DFT results

compound & space group & system & theory & remark & net spin moment [μ_B/atom] & experimental value \\
\hline
half-Heusler DyPtBi & - & biaxially strained by -1% in the (001) plane & AM05+U & doubtful: the cells may be in different spin or electronic states, so their differences needn't come from the stated change & 1.6 & - \\
Fe2Co3Ni3 & Fmmm & - & PBEsol & - & 1.5 & - \\
CoPdCu & P-3m1 & - & LDA (VWN) & - & 0.6 & - \\
VSSe & P-6m2 & - & LDA (VWN) & - & 0.1 & - \\
MnFePtPd & Cmmm & biaxially strained by -2% in the (001) plane & PBEsol & - & 1.8 & - \\
RuRhCo2 & P3m1 & biaxially strained by +1.5% in the (0001) plane & rSCAN & - & 0.9 & - \\
C1b AuMnSn & - & - & PBE & - & 1.4 & saturation moment per atom = 1.267 μB (saturation magnetisation) \\
ZrVSe4 & Pc & biaxially strained by -0.8% in the (001) plane & PBEsol & - & 0.2 & - \\
MnAs2O6 & P-31m & - & r²SCAN & - & 0.6 & - \\
EuTe & Fm-3m & - & PBE & - & 3.5 & - \\
Mo3Co & Pm-3n & - & r²SCAN & - & 0.6 & - \\
Li2FeCoO4 & R-3m & - & PBEsol & doubtful: the cells may be in different spin or electronic states, so their differences needn't come from the stated change & 0.1 & - \\